Benchmark for Pb2Pd(SeO3)2Cl2 (P21/c)

### Band gap
| source | value | notes |
|---|---|---|
| HSE06 | 3.02 eV | calculated |
| r2SCAN | 1.85 eV | calculated |
| expt. | 1.96 eV | powder, diffuse reflectance absorption edge |